CsFeO$_2$ [Cmce]
functional: r2SCAN+U
largest local moment: 3.64 μ_B
saturation magnetisation μ_0M_s: 0.00 T
energetic preference for ferromagnetism over the lowest-lying alternative ordering: -242 meV per magnetic atom
measured: CsFeO2 (Pbca): ordered moment = 3.9 μB (for Fe, neutron powder diffraction)

MnPO$_4$ [C2/c]
functional: r2SCAN+U
formation enthalpy: -2.34 eV per atom

Ba$_5$Mn$_2$Cu$_2$Al$_2$As$_6$Te$_2$ [I$\bar{4}$m2]
functional: HSE06
theoretical band-gap energy: 0.60 eV

In$_3$C$_2$F [P$\bar{1}$]
functional: r2SCAN
mean atomic volume: 19.2 A^3/atom